Computed values

InN₂Sc (space group R3̄m) by SevenNet-l3i5 (machine-learned potential) → shear modulus (Hill average) 94.89 GPa, Young's modulus (Hill average) 242.1 GPa, elastic constant C11 321.5 GPa, elastic constant C12 117.9 GPa, elastic constant C13 107.6 GPa, elastic constant C33 310.6 GPa
Al₄AsP₂Sb (space group Pmm2), +1.5% [100] uniaxial strain by PET-MAD-S 1.6 (machine-learned potential) → volume 23.3 Å³ per atom
AsB (space group P6₃/mmc), +1% (0001) biaxial strain by GFN1-xTB (tight binding) (remark: without LO-TO splitting) → top optical phonon 803 cm⁻¹ [experiment: unstrained AsB (zinc blende, F-43m): highest zone-centre phonon = 697.7 cm⁻¹ (single crystal, Raman spectroscopy)]
GeSi (space group P3̄m1) by DFT-LDA → bulk modulus 82 GPa
Mo4AlSe8 (space group R3m) by PET-OMat-S (machine-learned potential) (remark: doubtful; without LO-TO splitting) → top optical phonon 348 cm⁻¹
Cu2InGaSe4 (space group I-4), +4.5% uniaxial strain along [001] by vdW-DF → energy relative to the unstrained cell 5.950 meV/atom, uniaxial stress, positive in tension 1.596 GPa
N₄Nb₂TaZr (space group P2/m), at a pressure of 2.5 GPa by DFT (PBE) → volume 11.0 Å³ per atom
Ga₂O₇Zn₄ (space group P6₃/mmc), -0.75% [112̄0] uniaxial strain by DFT (PBEsol) → energy relative to the unstrained cell 0.269 meV/atom, uniaxial stress, positive in tension -0.934 GPa
GeSeSn₄Te₄ (space group R3m) by WC → computed smallest direct gap 0.349 eV
SrPbZr2O6 (space group Pmm2), +1.6% biaxial strain in the (010) plane, other dimensions held by DFT (PBE) (remark: doubtful) → hole mass (harmonic mean over directions) 1.954 m_e
CrMo₅N₈Zr₂ (space group P2/m), +2.4% (001) biaxial strain by DFT (PBEsol) → longest distance from Zr to its first shell of neighbours 2.287 Å, strain normal to the (001) plane -1.195 %
B₆Co₁₁Zn₆ (space group Pmmm) by DFT (PBE) → largest spin moment on one atom 0.000 μB
O₆Pb₂TiZr (space group Pmm2), relaxed from Pm by DFT (PBEsol) → energy relative to the Pmm2 structure -0.01 meV/atom
IrCoNiSi6 (space group P3m1), at 4.5 GPa by SevenNet-0 (machine-learned potential) → volume 13.6 Å³ per atom
HfO₆SiSn (space group P2), same cell size and shape as SnGeSiO₆ by DFT (PBE) (remark: doubtful) → hole mass (harmonic mean over directions) 2.027 m_e
Pb3Si5 (space group Amm2), +2.4% shear strain between [001] and [010] by DFT (r2SCAN) → density of states within about 0.2 eV of the Fermi level 0.177 states/eV per atom, energy relative to the unstrained cell 1.463 meV/atom, shear stress 0.716 GPa
scheelite LaNbO₄ by SevenNet-l3i5 (machine-learned potential) → energy of formation -3.10 eV per atom
Co₂Fe₂Ni (space group R3m) by MEAM (force field) → volume 11.3 Å³ per atom
IrRu (space group P6̄m2), -1.2% (0001) biaxial strain by CHGNet 0.3.0 (machine-learned potential) → volume 14.1 Å³ per atom
GeSc2Te4, sheet, +2.4% uniaxial strain along a shortest lattice vector, other dimensions held by hybrid DFT (HSE06) → ionization potential 5.60 eV
Ga₂HgTe₄ (space group I4̄) by DFT (PBE) → density 5.991 g/cm³, mean distance to the nearest neighbour 2.703 Å, lattice constant a 6.262 Å, lattice constant c 12.02 Å, mean distance from the Te site to its 3 nearest neighbours 2.743 Å [experiment: density = 6.42 g/cm³ (direct experimental density, not x-ray), a = 6.025 Å (tetragonal defect chalcopyrite type)]
BaO₆SnSrZr (space group F4̄3m), +1.2% (001) biaxial strain by SevenNet-l3i5+D3(BJ) (machine-learned potential) → volume 14.7 Å³ per atom
orthorhombic Se₂Si, +1.5% biaxial strain parallel to (001), zero out-of-plane strain by r2SCAN+D3(BJ) → hole mass (harmonic mean over directions) 1.402 m_e, energy relative to the unstrained cell 0.783 meV/atom, mean in-plane stress, positive in tension 0.337 GPa
wurtzite SeZn (space group P6₃mc), +1.5% (0001) biaxial strain by PBE0@PBE → computed smallest direct gap 2.834 eV [experiment: unstrained SeZn (wurtzite, P63mc): band gap = 2.83 eV (300 K)]
Co₂Nb₂Ni₂O₉ (space group P3̄c1) by PBE+U → largest spin moment on one atom 2.690 μB
GaNi₄Si₃V₄ (space group P4̄3m), same cell size and shape as V₄Ni₄SnSi₃ by DFT (PBE) (remark: doubtful) → density of states within about 0.4 eV of the Fermi level 0.905 states/eV per atom, spin polarisation near the Fermi level 67.08 %
Ge₃O₈Sn (space group C2/m) by DFT (PBEsol) → computed smallest direct gap 1.206 eV
Ge₂SiSn₃ (space group Imm2), -1% (001) biaxial strain by DFT (r2SCAN) → computed band gap 0.00 eV
BrCrS (space group Pmmn) by HSE03 → net moment 1.00 μB per atom [experiment: saturation moment per atom = 0.9167 μB (orthorhombic layered van der Waals, single crystal, in a saturating field, magnetization)]
YAl2 (space group Fd-3m) by r2SCAN+SOC → density of states within about 0.2 eV of the Fermi level 0.576 states/eV per atom
GeSiTaTi (space group Pmm2), uniaxially strained by +2% along [010], zero transverse strain by PET-OMat-S (machine-learned potential) → energy relative to the unstrained cell 4.854 meV/atom, uniaxial stress, positive in tension 4.657 GPa
Ba₂NbO₆Ru (space group P4/mmm), +3% biaxial strain parallel to (001), zero out-of-plane strain by DFT (r2SCAN) → net moment 0.14 μB per atom